Relaxed structures from a DFT study of interstitial Ag in GaP (F-43m)

They can include metastable forms and reference structures, such as a clean host or a free molecule. Learned potentials proposed many of the starting structures, and made any amorphous part.

A periodic cell (AgGa64P64, atomic moments summing to 0.5 μB), relaxed in r2SCAN:
129
Lattice="-10.904 0 10.904 0 10.904 10.904 -10.904 10.904 0" pbc="T T T"
Ga -2.726 2.729 0.002
Ga -5.451 5.454 0.002
Ga -2.736 0.013 2.734
Ga -5.452 2.728 2.727
Ga -8.177 5.452 2.726
Ga -2.726 5.455 2.727
Ga -10.902 8.175 2.729
Ga -5.455 8.178 2.725
Ga -8.185 10.902 2.721
P -4.091 4.094 4.088
P -6.818 6.817 4.089
P -9.555 9.549 4.08
P -12.269 12.275 4.088
Ga -2.735 2.727 5.449
Ga -8.199 8.178 5.436
Ga -5.453 0.005 5.46
Ga -8.17 2.727 5.456
Ga -10.898 5.454 5.461
Ga -5.455 5.454 5.452
Ga -13.633 8.183 5.457
Ga -10.912 10.909 5.453
Ga -8.188 13.639 5.458
P -6.869 9.619 6.744
P -6.813 4.094 6.819
P -9.555 6.817 6.804
P -4.113 6.843 6.809
P -12.27 9.544 6.816
P -14.996 12.27 6.818
P -9.558 12.284 6.813
P -12.255 14.992 6.794
Ga -2.687 5.458 8.13
Ga -5.577 8.265 8.085
Ga -8.174 0.005 8.178
Ga -10.902 2.728 8.18
Ga -5.46 2.725 8.175
Ga -13.63 5.454 8.181
Ga -8.195 5.46 8.155
Ga -16.354 8.181 8.181
Ga -10.905 8.181 8.177
Ga -13.633 10.903 8.176
Ga -8.203 10.93 8.183
Ga -10.907 13.636 8.183
Ga -5.456 13.635 8.182
Ga -8.177 16.36 8.181
P -6.96 6.921 9.431
P -9.544 4.096 9.534
P -12.267 6.817 9.541
P -14.992 9.542 9.544
P -4.107 9.542 9.518
P -9.559 9.559 9.541
P -12.242 12.241 9.533
P -17.714 12.267 9.544
P -6.816 12.27 9.544
P -14.899 14.905 9.501
P -9.539 14.996 9.543
P -12.247 17.727 9.539
Ag -4.665 6.518 9.963
Ga -10.893 0.013 10.899
Ga -8.195 2.716 10.883
Ga -10.903 5.456 10.905
Ga -19.08 8.179 10.905
Ga -13.63 8.178 10.905
Ga -8.199 8.203 10.889
Ga -16.353 10.903 10.908
Ga -10.901 10.901 10.906
Ga -5.452 10.903 10.904
Ga -13.572 13.58 10.918
Ga -8.176 13.633 10.907
Ga -10.893 16.355 10.909
Ga -13.57 19.141 10.916
Ga -15.76 15.613 11.663
P -12.268 4.093 12.267
P -14.993 6.816 12.269
P -9.548 6.83 12.263
P -17.72 9.542 12.267
P -12.269 9.543 12.269
P -6.816 9.538 12.26
P -20.448 12.271 12.263
P -14.998 12.264 12.277
P -9.534 12.263 12.269
P -4.092 12.269 12.265
P -12.242 14.985 12.275
P -6.813 14.994 12.269
P -9.539 17.721 12.268
P -12.244 20.48 12.284
P -17.824 14.909 12.368
P -14.885 17.781 12.401
Ga -10.904 2.734 13.628
Ga -8.206 5.484 13.65
Ga -10.906 8.182 13.63
Ga -13.63 10.903 13.631
Ga -8.171 10.901 13.629
Ga -10.885 13.625 13.639
Ga -5.469 8.199 13.651
Ga -16.387 13.576 13.69
Ga -13.562 16.33 13.695
P -12.269 6.82 14.994
P -14.994 9.542 14.99
P -9.538 9.542 14.993
P -17.747 12.241 15.025
P -12.266 12.269 14.993
P -6.813 12.267 14.993
P -20.453 15.004 14.997
P -14.997 14.981 15.008
P -9.533 14.995 15.001
P -17.72 17.722 15.003
P -12.24 17.729 15.026
P -14.997 20.455 15.003
Ga -16.347 10.922 16.343
Ga -10.899 5.46 16.353
Ga -13.63 8.185 16.354
Ga -8.177 8.184 16.36
Ga -10.9 10.909 16.354
Ga -13.626 13.629 16.366
Ga -16.353 16.357 16.363
P -12.262 9.544 17.717
P -14.993 12.271 17.725
P -9.538 12.269 17.721
P -17.721 14.997 17.721
P -12.265 14.994 17.724
P -20.44 17.722 17.72
P -14.993 17.721 17.722
P -17.718 20.447 17.724
Ga -10.89 8.19 19.076
Ga -13.627 10.906 19.079
P -12.269 12.27 20.444
P -14.993 14.994 20.447
P -17.717 17.721 20.446
P -20.437 20.45 20.446

A periodic cell (AgGa27P27, charge +1), relaxed in r2SCAN with forces of up to 0.12 eV/Å left:
55
Lattice="-8.178 0 8.178 0 8.178 8.178 -8.178 8.178 0" pbc="T T T"
Ga -10.906 8.176 2.743
Ga -8.173 10.897 2.723
Ag -6.82 4.126 4.082
P -4.036 4.081 4.096
P -6.812 6.851 4.079
P -9.534 9.53 4.082
Ga -10.911 5.457 5.456
Ga -13.61 8.158 5.457
Ga -8.187 8.18 5.458
Ga -10.888 10.876 5.462
Ga -5.342 5.548 5.551
P -9.535 6.803 6.811
P -12.257 9.522 6.815
P -6.806 9.529 6.805
P -9.532 12.253 6.802
P -6.796 4.08 6.86
P -4.026 6.859 6.863
Ga -10.897 2.742 8.172
Ga -8.183 5.455 8.185
Ga -16.318 8.175 8.16
Ga -10.898 8.163 8.173
Ga -5.473 8.172 8.177
Ga -13.607 10.878 8.186
Ga -8.188 10.876 8.152
Ga -10.901 13.579 8.165
P -9.532 4.076 9.539
P -12.263 6.803 9.532
P -6.808 6.802 9.538
P -14.988 9.532 9.537
P -9.536 9.525 9.529
P -4.049 9.498 9.498
P -12.265 12.257 9.539
P -6.824 12.26 9.485
P -9.595 15.039 9.469
Ga -5.367 10.812 10.814
Ga -8.285 13.726 10.785
Ga -10.89 5.454 10.886
Ga -13.61 8.181 10.883
Ga -8.186 8.157 10.886
Ga -10.915 10.874 10.877
Ga -13.626 13.623 10.9
P -9.589 12.259 12.247
P -9.531 6.798 12.262
P -12.264 9.531 12.264
P -6.812 9.485 12.263
P -14.988 12.257 12.26
P -12.262 14.982 12.258
Ga -10.889 8.173 13.593
Ga -13.627 10.899 13.622
Ga -16.348 13.62 13.623
Ga -8.26 10.815 13.71
P -9.569 9.494 15.022
P -12.261 12.253 14.985
P -14.985 14.98 14.982
Ga -13.614 13.631 16.336

A periodic cell (AgGa27P27, charge +1), relaxed in r2SCAN with forces of up to 0.15 eV/Å left:
55
Lattice="-8.178 0 8.178 0 8.178 8.178 -8.178 8.178 0" pbc="T T T"
Ga -2.695 2.697 0.019
Ga -5.446 5.46 0.021
Ga -8.162 5.434 2.735
Ga -10.887 8.163 2.734
Ga -5.423 2.73 2.751
Ga -2.694 5.463 2.775
Ag -6.67 9.674 3.979
P -4.055 4.09 4.106
P -6.767 6.762 4.098
P -9.554 9.552 4.093
Ga -10.85 5.481 5.44
Ga -8.147 2.725 5.476
Ga -5.405 5.435 5.49
Ga -8.174 8.143 5.506
Ga -13.607 8.184 5.474
Ga -2.682 8.15 5.507
Ga -10.885 10.919 5.484
Ga -8.167 13.639 5.501
P -6.784 4.085 6.836
P -9.511 6.821 6.838
P -12.244 9.546 6.831
P -9.512 12.259 6.848
P -4.055 6.799 6.855
P -6.762 9.549 6.889
Ga -8.115 5.482 8.174
Ga -10.856 8.219 8.177
Ga -5.403 8.163 8.223
Ga -13.594 10.915 8.196
Ga -8.155 10.913 8.22
Ga -10.879 13.61 8.213
Ga -8.174 16.332 8.189
P -9.566 4.164 9.486
P -12.175 6.776 9.503
P -14.984 9.535 9.507
P -6.782 6.816 9.573
P -9.504 9.535 9.572
P -4.057 9.546 9.568
P -12.242 12.256 9.578
P -6.777 12.267 9.564
P -9.519 14.978 9.563
Ga -8.29 2.841 10.813
Ga -13.498 8.05 10.832
Ga -8.145 8.177 10.937
Ga -10.864 10.907 10.924
Ga -13.592 13.638 10.925
P -9.508 6.812 12.3
P -12.178 9.527 12.315
P -6.785 9.544 12.29
P -14.974 12.316 12.299
P -9.508 12.261 12.293
P -12.243 15 12.292
Ga -13.493 11 13.796
P -9.508 9.537 15.016
P -14.965 14.995 15.017
P -12.165 12.336 15.065

A periodic cell (AgGa27P27, charge +1), relaxed in r2SCAN with forces of up to 0.14 eV/Å left:
55
Lattice="-8.178 0 8.178 0 8.178 8.178 -8.178 8.178 0" pbc="T T T"
Ga -2.634 2.628 0.038
Ga -5.43 5.437 0.045
Ga -2.638 0.017 2.641
Ga -0.029 2.628 2.642
Ga -5.442 2.724 2.729
Ga -2.725 5.443 2.727
Ga -8.163 5.452 2.732
Ga -5.457 8.164 2.732
P -4.087 4.086 4.091
P -6.816 6.813 4.101
P -9.538 9.526 4.084
Ga -5.438 0.039 5.438
Ga -2.726 2.724 5.446
Ga -0.042 5.441 5.433
Ga -8.176 8.181 5.446
Ga -8.166 2.724 5.461
Ga -5.453 5.449 5.455
Ga -10.712 5.528 5.535
Ga -2.729 8.164 5.461
Ga -5.524 10.717 5.524
P -6.82 4.096 6.824
P -4.1 6.814 6.821
P -12.264 9.553 6.818
P -9.554 12.263 6.815
P -9.504 6.894 6.897
P -6.886 9.513 6.889
Ga -5.457 2.724 8.167
Ga -8.184 5.439 8.185
Ga -2.728 5.454 8.165
Ga -10.929 8.228 8.228
Ga -5.443 8.183 8.179
Ga -8.223 10.938 8.225
P -9.534 4.072 9.543
P -6.897 6.896 9.504
P -14.976 9.493 9.502
P -4.08 9.527 9.543
P -12.288 12.284 9.517
P -9.498 14.964 9.502
P -12.26 6.817 9.561
P -9.595 9.602 9.597
P -6.811 12.261 9.559
Ga -5.535 5.531 10.714
Ga -8.227 8.23 10.929
Ga -10.961 10.961 10.96
P -15.139 12.216 12.19
P -12.213 15.127 12.209
P -9.558 6.819 12.263
P -12.284 9.511 12.289
P -6.817 9.555 12.267
P -9.514 12.28 12.29
Ag -13.018 13.009 13.027
P -14.938 14.934 14.944
P -9.497 9.492 14.983
P -12.187 12.207 15.148
Ga -16.298 16.292 16.304

A periodic cell (AgGa64P64, charge -1), relaxed in r2SCAN:
129
Lattice="-10.904 0 10.904 0 10.904 10.904 -10.904 10.904 0" pbc="T T T"
Ga -2.726 2.725 0.002
Ga -5.454 5.454 -0.002
Ga -8.179 8.179 0.002
Ga -2.727 0.001 2.726
Ga -5.45 2.726 2.726
Ga -8.179 5.452 2.727
Ga -2.725 5.451 2.727
Ga -5.456 8.175 2.729
Ga -8.202 10.89 2.723
P -4.089 4.09 4.09
P -6.816 6.811 4.092
P -9.559 9.534 4.085
P -12.267 12.27 4.084
Ga -8.191 8.176 5.446
Ga -8.17 2.728 5.457
Ga -2.727 2.723 5.45
Ga -5.449 5.455 5.459
Ga -2.729 8.175 5.455
Ga -16.353 10.903 5.454
Ga -10.913 10.904 5.451
Ga -5.452 10.902 5.454
Ga -8.202 13.633 5.468
P -6.814 4.092 6.819
P -9.578 6.814 6.784
P -4.098 6.83 6.818
P -12.277 9.539 6.811
P -6.841 9.584 6.771
P -14.998 12.261 6.806
P -9.558 12.268 6.819
P -12.246 14.992 6.787
Ga -8.223 5.455 8.133
Ga -2.688 5.453 8.133
Ga -5.509 8.236 8.121
Ga -10.899 2.729 8.184
Ga -13.628 5.452 8.179
Ga -16.353 8.18 8.178
Ga -10.909 8.18 8.174
Ga -19.073 10.91 8.184
Ga -13.632 10.904 8.172
Ga -8.19 10.91 8.178
Ga -2.728 10.901 8.182
Ga -16.348 13.629 8.171
Ga -10.911 13.63 8.178
Ga -5.456 13.627 8.181
Ga -8.181 16.355 8.177
P -7.051 7.013 9.342
P -14.892 14.927 9.438
P -9.536 4.088 9.542
P -12.264 6.811 9.543
P -14.99 9.538 9.542
P -4.096 9.538 9.525
P -9.578 9.571 9.539
P -17.708 12.269 9.546
P -12.257 12.25 9.531
P -6.816 12.263 9.544
P -9.538 14.991 9.537
P -12.258 17.719 9.539
Ag -5.133 6.095 10.259
Ga -10.898 5.451 10.905
Ga -13.627 8.176 10.903
Ga -8.226 8.224 10.897
Ga -2.692 8.217 10.904
Ga -21.795 10.913 10.906
Ga -16.352 10.894 10.912
Ga -10.915 10.913 10.898
Ga -5.45 10.896 10.901
Ga -19.069 13.635 10.912
Ga -13.599 13.597 10.92
Ga -8.179 13.629 10.903
Ga -10.889 16.354 10.903
Ga -15.431 15.303 11.947
P -12.266 4.088 12.267
P -14.993 6.814 12.268
P -9.538 6.816 12.268
P -17.723 9.537 12.271
P -12.262 9.536 12.267
P -6.817 9.537 12.263
P -15.003 12.232 12.295
P -20.443 12.27 12.258
P -9.534 12.258 12.267
P -4.091 12.265 12.265
P -17.776 14.927 12.348
P -12.218 14.982 12.27
P -6.814 14.992 12.267
P -9.539 17.721 12.269
P -14.909 17.824 12.331
P -12.247 20.47 12.265
Ga -10.9 8.172 13.628
Ga -5.449 8.191 13.635
Ga -13.628 10.885 13.634
Ga -8.171 10.898 13.628
Ga -21.801 13.631 13.628
Ga -10.88 13.623 13.634
Ga -13.612 16.331 13.649
Ga -19.08 16.354 13.632
Ga -10.915 19.078 13.629
Ga -16.43 13.539 13.724
P -12.267 6.815 14.993
P -14.994 9.535 14.997
P -9.538 9.538 14.993
P -12.265 12.265 14.994
P -6.813 12.267 14.992
P -20.447 15.003 14.991
P -15.01 14.966 15.033
P -9.536 14.993 15.001
P -17.711 17.716 14.994
P -12.268 17.721 15
P -14.999 20.456 14.999
P -17.777 12.208 15.054
Ga -21.796 16.355 16.348
Ga -10.919 16.363 16.342
Ga -10.902 10.905 16.356
Ga -13.628 13.626 16.374
Ga -16.356 16.35 16.37
Ga -19.074 19.079 16.353
Ga -13.635 19.084 16.352
P -12.265 9.54 17.72
P -14.993 12.261 17.725
P -9.537 12.267 17.722
P -17.725 14.991 17.725
P -12.262 14.993 17.723
P -20.44 17.723 17.717
P -14.992 17.719 17.723
P -17.719 20.445 17.722
Ga -21.802 19.082 19.083
P -12.266 12.268 20.445
P -14.994 14.992 20.446
P -17.72 17.72 20.443
P -20.438 20.448 20.444

A periodic cell (AgGa27P27, charge -1), relaxed in r2SCAN with forces of up to 0.19 eV/Å left:
55
Lattice="-8.178 0 8.178 0 8.178 8.178 -8.178 8.178 0" pbc="T T T"
Ga -5.469 5.448 0.019
Ga -2.732 5.437 2.712
Ga -5.487 8.112 2.795
Ga -8.242 10.846 2.799
P -4.08 4.069 4.055
P -6.842 6.757 4.14
P -9.569 9.461 4.125
Ga -10.877 10.841 5.423
Ga -5.49 5.444 5.455
Ga -8.194 8.127 5.491
Ga -2.73 8.187 5.466
Ga -5.472 10.881 5.462
Ga -8.161 13.616 5.464
P -6.898 4.065 6.84
P -4.094 6.85 6.832
P -12.253 9.447 6.801
P -6.835 9.514 6.828
P -9.513 12.253 6.811
P -9.557 6.777 6.853
Ga -4.339 3.817 7.071
Ga -8.198 5.42 8.199
Ga -10.92 8.153 8.189
Ga -5.472 8.169 8.197
Ga -8.184 10.891 8.186
Ga -2.734 10.881 8.204
Ga -10.896 13.633 8.23
Ga -8.24 16.293 8.223
Ag -13.897 10.599 8.441
P -9.56 9.527 9.548
P -9.545 4.055 9.572
P -12.289 6.808 9.568
P -6.834 6.791 9.563
P -4.105 9.512 9.562
P -12.283 12.255 9.629
P -6.832 12.254 9.56
P -9.581 14.945 9.585
P -15.225 9.295 9.782
Ga -8.192 8.17 10.918
Ga -10.923 10.892 10.92
Ga -5.461 10.888 10.91
Ga -13.649 13.601 10.931
Ga -8.203 13.594 10.937
Ga -10.941 16.315 10.925
P -9.55 6.797 12.281
P -12.289 9.511 12.28
P -6.821 9.525 12.288
P -15.019 12.233 12.28
P -9.562 12.237 12.293
P -12.298 14.958 12.287
Ga -13.641 16.328 13.646
Ga -8.194 10.891 13.653
Ga -10.924 13.608 13.652
P -9.547 9.515 15.024
P -12.288 12.238 15.02
P -15.015 14.986 15.019

A periodic cell (AgGa27P27, charge -1), relaxed in r2SCAN with forces of up to 0.21 eV/Å left:
55
Lattice="-8.178 0 8.178 0 8.178 8.178 -8.178 8.178 0" pbc="T T T"
Ga -2.725 2.713 0.025
Ga -5.444 5.435 0.08
Ga -8.196 8.16 0.075
Ga -8.169 10.9 2.739
Ga -2.674 5.442 2.771
Ga -5.45 8.145 2.774
P -9.496 9.428 4.035
P -4.222 4.169 4.057
P -6.837 6.8 4.127
Ga -1.728 3.726 4.561
Ag -3.482 2.049 5.043
Ga -8.173 2.703 5.499
Ga -10.913 5.437 5.492
Ga -5.497 5.449 5.493
Ga -8.2 8.158 5.478
Ga -2.736 8.173 5.499
Ga -5.459 10.897 5.482
Ga -13.677 8.113 5.568
Ga -8.154 13.646 5.564
P -6.84 9.531 6.837
P -6.806 4.06 6.862
P -9.551 6.804 6.854
P -4.121 6.804 6.854
P -9.578 12.273 6.9
P -12.423 9.357 7.069
Ga -8.171 5.438 8.183
Ga -5.479 8.174 8.213
Ga -8.216 10.897 8.189
Ga -10.942 13.607 8.216
Ga -10.909 8.122 8.259
Ga -13.665 10.866 8.267
P -9.523 4.079 9.524
P -12.244 6.772 9.629
P -6.82 6.793 9.585
P -15.002 9.507 9.61
P -9.541 9.511 9.583
P -4.102 9.528 9.572
P -6.848 12.239 9.558
P -12.282 12.25 9.595
P -9.575 14.947 9.566
Ga -10.909 10.88 10.937
Ga -5.493 10.893 10.927
Ga -8.193 13.61 10.936
Ga -10.924 16.298 10.913
Ga -8.172 8.181 10.959
Ga -13.622 13.609 10.96
P -9.519 6.849 12.336
P -12.275 9.522 12.31
P -6.807 9.505 12.33
P -9.546 12.238 12.312
P -14.985 12.265 12.312
P -12.289 14.977 12.325
P -9.541 9.514 15.042
P -12.281 12.256 15.041
P -15.015 14.961 15.097

A periodic cell (AgGa27P27, atomic moments summing to 0.5 μB), relaxed in r2SCAN with forces of up to 0.13 eV/Å left:
55
Lattice="-8.178 0 8.178 0 8.178 8.178 -8.178 8.178 0" pbc="T T T"
Ga -2.737 0.082 2.71
Ga -5.499 8.214 2.726
P -4.143 4.133 4.073
P -6.866 6.85 4.086
P -9.586 9.592 4.08
Ga -2.795 2.766 5.434
Ga -5.498 5.493 5.449
Ga -8.257 8.195 5.434
Ga -2.784 8.221 5.449
Ga -8.204 2.761 5.456
Ga -10.904 5.476 5.491
Ga -0.071 5.517 5.45
Ga -5.54 10.91 5.47
P -6.854 4.132 6.819
P -9.585 6.846 6.828
P -4.165 6.88 6.815
P -12.314 9.567 6.803
P -6.94 9.604 6.776
P -9.584 12.298 6.773
Ga -2.719 5.481 8.106
Ga -5.633 8.286 8.117
Ga -8.214 0.047 8.165
Ga -5.498 2.755 8.159
Ga -8.227 5.494 8.171
Ga -10.951 8.214 8.176
Ga -2.781 10.945 8.167
Ga -8.25 10.951 8.184
Ga -5.502 13.672 8.174
P -9.599 4.129 9.525
P -12.317 6.852 9.538
P -6.982 6.912 9.468
P -15.03 9.577 9.534
P -9.568 9.552 9.536
P -4.163 9.579 9.508
P -12.184 12.179 9.48
P -6.863 12.303 9.532
P -9.569 15.029 9.524
Ag -4.679 6.44 9.846
Ga -8.24 2.757 10.866
Ga -10.947 5.5 10.901
Ga -8.222 8.217 10.895
Ga -10.884 10.882 10.927
Ga -5.505 10.941 10.898
Ga -8.217 13.664 10.898
Ga -13.07 12.911 11.635
P -9.596 6.87 12.265
P -12.326 9.578 12.27
P -6.858 9.569 12.262
P -15.144 12.244 12.332
P -9.565 12.298 12.27
P -12.226 15.076 12.347
Ga -5.505 8.218 13.629
P -9.587 9.579 14.986
P -12.333 12.296 14.987
P -15.042 15.028 14.984

A periodic cell (AgGa27P27, charge +1), relaxed in HSE06:
55
Lattice="-8.178 0 8.178 0 8.178 8.178 -8.178 8.178 0" pbc="T T T"
Ga -0.058 0.025 0.035
Ga -2.673 2.639 0.058
Ga -5.449 5.447 0.076
Ga -2.696 0.024 2.672
Ga -0.079 2.641 2.652
Ga -2.746 5.44 2.726
Ga -5.462 8.161 2.728
P -4.103 4.081 4.085
P -6.825 6.803 4.083
P -9.558 9.516 4.097
Ga -5.462 0.077 5.446
Ga -2.742 2.724 5.44
Ga -5.466 5.444 5.443
Ga -0.097 5.446 5.428
Ga -8.181 8.159 5.446
Ga -2.749 8.161 5.444
Ga -5.464 10.81 5.444
Ga -10.835 5.448 5.459
P -6.823 4.081 6.804
P -9.541 6.824 6.829
P -4.103 6.799 6.805
P -12.264 9.55 6.822
P -6.839 9.523 6.819
P -9.561 12.25 6.813
Ga -5.468 2.724 8.166
Ga -8.182 5.44 8.161
Ga -2.744 5.442 8.164
Ga -10.911 8.184 8.176
Ga -5.463 8.161 8.158
Ga -8.191 10.902 8.17
P -9.553 4.093 9.532
P -12.258 6.824 9.547
P -6.846 6.825 9.516
P -14.989 9.517 9.529
P -9.552 9.546 9.534
P -4.122 9.522 9.542
P -12.273 12.25 9.523
P -6.832 12.251 9.539
P -9.549 14.96 9.537
Ga -5.481 5.445 10.809
Ga -8.196 8.181 10.889
Ga -10.917 10.902 10.894
Ga -5.465 10.905 10.904
Ga -8.182 13.616 10.907
P -9.568 6.825 12.241
P -12.266 9.524 12.248
P -6.839 9.543 12.247
P -15.091 12.187 12.17
P -12.237 15.043 12.21
P -9.55 12.249 12.255
Ga -8.183 10.905 13.621
Ag -13.643 13.54 13.624
P -9.545 9.522 14.965
P -15.051 15.044 15.031
P -12.192 12.186 15.074

A periodic cell (AgGa27P27, net moment 1 μB), relaxed in HSE06:
55
Lattice="-8.178 0 8.178 0 8.178 8.178 -8.178 8.178 0" pbc="T T T"
Ga -2.704 0.078 2.698
Ga -2.776 5.465 2.689
Ga -5.495 8.179 2.696
P -4.147 4.091 4.034
P -6.869 6.823 4.056
P -9.566 9.594 4.061
Ga -2.799 2.742 5.413
Ga -5.496 5.459 5.406
Ga -8.26 8.164 5.406
Ga -2.794 8.184 5.409
Ga -5.545 10.875 5.449
Ga -10.889 5.421 5.473
P -6.954 9.578 6.75
P -9.59 12.281 6.748
P -6.85 4.096 6.774
P -9.576 6.809 6.805
P -4.178 6.852 6.781
P -12.324 9.553 6.787
Ga -5.5 2.744 8.146
Ga -8.221 5.444 8.136
Ga -2.737 5.47 8.082
Ga -10.951 8.185 8.137
Ga -5.653 8.235 8.075
Ga -2.781 10.901 8.137
Ga -5.499 13.636 8.147
Ga -8.266 10.924 8.155
P -6.976 6.853 9.447
P -9.605 4.095 9.495
P -12.314 6.826 9.501
P -15.026 9.543 9.503
P -9.578 9.522 9.505
P -4.162 9.527 9.471
P -12.206 12.198 9.465
P -6.864 12.266 9.497
P -9.571 15.003 9.503
Ag -4.662 6.532 9.935
Ga -8.221 2.74 10.832
Ga -8.219 8.181 10.851
Ga -10.897 10.862 10.878
Ga -5.502 10.895 10.855
Ga -8.212 13.631 10.865
Ga -13.059 12.893 11.633
P -9.598 6.842 12.222
P -6.856 9.533 12.225
P -12.329 9.556 12.236
P -9.566 12.263 12.23
P -15.142 12.221 12.315
P -12.187 15.067 12.358
Ga -8.251 5.505 13.603
Ga -5.506 8.195 13.609
Ga -8.204 10.901 13.593
P -9.595 9.545 14.943
P -12.332 12.258 14.96
P -15.04 15.006 14.967
Ga -8.223 8.199 16.314

A periodic cell (AgGa27P27, charge -1), relaxed in HSE06:
55
Lattice="-8.178 0 8.178 0 8.178 8.178 -8.178 8.178 0" pbc="T T T"
P -4.136 4.115 4.038
P -6.859 6.84 4.047
P -9.566 9.591 4.017
Ga -2.768 2.747 5.393
Ga -5.494 5.479 5.414
Ga -8.261 8.189 5.392
Ga -2.776 8.177 5.417
Ga -5.584 10.848 5.481
P -9.577 12.305 6.732
P -6.852 4.11 6.779
P -9.617 6.836 6.753
P -4.144 6.843 6.787
P -6.938 9.535 6.79
P -12.324 9.573 6.756
Ga -5.473 2.757 8.137
Ga -8.27 5.468 8.088
Ga -2.724 5.48 8.094
Ga -10.965 8.203 8.113
Ga -5.556 8.219 8.113
Ga -8.256 10.935 8.132
Ga -2.782 10.922 8.147
Ga -5.495 13.64 8.148
P -7.11 7.005 9.315
P -12.198 12.239 9.401
P -9.577 4.099 9.496
P -12.31 6.836 9.497
P -4.142 9.542 9.484
P -15.015 9.562 9.499
P -9.603 9.56 9.471
P -6.859 12.275 9.495
P -9.563 15.017 9.498
Ag -5.25 6.052 10.269
Ga -8.177 2.772 10.867
Ga -10.938 5.474 10.854
Ga -13.66 8.194 10.873
Ga -8.272 8.235 10.851
Ga -2.738 8.227 10.86
Ga -10.913 10.889 10.86
Ga -5.492 10.913 10.855
Ga -8.198 13.644 10.859
Ga -12.684 12.569 11.926
P -9.584 6.836 12.228
P -6.859 9.55 12.214
P -9.538 12.278 12.216
P -12.315 9.54 12.251
P -15.059 12.265 12.28
P -12.239 15.111 12.269
Ga -8.203 5.479 13.579
Ga -5.486 8.207 13.58
Ga -8.196 10.921 13.584
Ga -10.934 13.639 13.597
P -9.586 9.566 14.947
P -12.337 12.266 14.974
P -15.02 15.016 14.952
Ga -8.208 8.207 16.309

A periodic cell (AgGa27P27, charge +1), relaxed in DD-RSH-CAM:
55
Lattice="-8.178 0 8.178 0 8.178 8.178 -8.178 8.178 0" pbc="T T T"
Ga -0.06 0.026 0.037
Ga -2.671 2.636 0.059
Ga -5.448 5.447 0.076
Ga -0.081 2.639 2.65
Ga -2.695 0.025 2.671
Ga -2.746 5.44 2.727
Ga -5.462 8.16 2.729
P -4.103 4.082 4.085
P -6.825 6.803 4.083
P -9.558 9.516 4.099
Ga -5.463 0.077 5.446
Ga -2.742 2.724 5.441
Ga -5.466 5.443 5.443
Ga -0.096 5.446 5.428
Ga -8.18 8.159 5.446
Ga -2.75 8.161 5.444
Ga -5.464 10.81 5.444
Ga -10.836 5.448 5.46
P -6.823 4.081 6.804
P -9.541 6.824 6.829
P -4.103 6.798 6.804
P -6.84 9.523 6.819
P -12.264 9.55 6.822
P -9.56 12.25 6.813
Ga -5.468 2.724 8.165
Ga -8.182 5.44 8.16
Ga -2.744 5.441 8.163
Ga -10.911 8.183 8.176
Ga -5.464 8.161 8.157
Ga -8.19 10.901 8.171
P -9.553 4.095 9.532
P -12.257 6.825 9.548
P -6.847 6.826 9.516
P -14.987 9.517 9.529
P -9.552 9.546 9.534
P -4.124 9.521 9.542
P -12.273 12.25 9.524
P -6.833 12.251 9.54
P -9.549 14.958 9.537
Ga -5.481 5.445 10.809
Ga -8.196 8.181 10.889
Ga -10.916 10.901 10.894
Ga -5.465 10.906 10.905
Ga -8.181 13.616 10.908
P -9.568 6.826 12.239
P -12.266 9.524 12.247
P -6.84 9.544 12.247
P -15.093 12.185 12.169
P -12.235 15.045 12.209
P -9.55 12.25 12.255
Ga -8.183 10.906 13.621
Ag -13.643 13.542 13.624
P -9.545 9.522 14.963
P -15.053 15.046 15.033
P -12.19 12.184 15.076

A periodic cell (AgGa27P27, net moment 1 μB), relaxed in DD-RSH-CAM with forces of up to 0.12 eV/Å left:
55
Lattice="-8.178 0 8.178 0 8.178 8.178 -8.178 8.178 0" pbc="T T T"
Ga -2.699 0.084 2.703
Ga -2.775 5.464 2.688
Ga -5.494 8.178 2.696
P -4.148 4.093 4.033
P -6.868 6.822 4.055
P -9.56 9.601 4.064
Ga -2.802 2.742 5.413
Ga -5.495 5.46 5.408
Ga -8.261 8.161 5.405
Ga -2.798 8.184 5.411
Ga -5.55 10.878 5.446
Ga -10.886 5.418 5.476
P -6.961 9.581 6.747
P -9.587 12.28 6.742
P -6.85 4.096 6.772
P -9.576 6.809 6.808
P -4.182 6.855 6.788
P -12.326 9.553 6.787
Ga -5.501 2.743 8.147
Ga -8.221 5.441 8.137
Ga -2.734 5.466 8.077
Ga -10.952 8.184 8.137
Ga -5.666 8.234 8.077
Ga -2.785 10.899 8.136
Ga -5.499 13.635 8.148
Ga -8.268 10.926 8.157
P -9.608 4.094 9.493
P -12.314 6.826 9.501
P -6.974 6.839 9.457
P -15.026 9.541 9.503
P -9.576 9.519 9.506
P -4.165 9.521 9.469
P -12.204 12.195 9.465
P -6.864 12.266 9.498
P -9.575 15.003 9.504
Ag -4.65 6.536 9.929
Ga -8.219 2.743 10.828
Ga -8.217 8.177 10.853
Ga -10.895 10.858 10.88
Ga -5.5 10.894 10.853
Ga -8.213 13.631 10.864
Ga -13.05 12.896 11.632
P -9.602 6.845 12.222
P -6.855 9.534 12.223
P -12.332 9.559 12.236
P -9.565 12.263 12.229
P -15.14 12.231 12.306
P -12.181 15.069 12.363
Ga -8.25 5.509 13.601
Ga -5.508 8.194 13.608
Ga -8.204 10.899 13.592
P -9.596 9.545 14.943
P -12.336 12.258 14.959
P -15.039 15.006 14.969
Ga -8.225 8.197 16.314
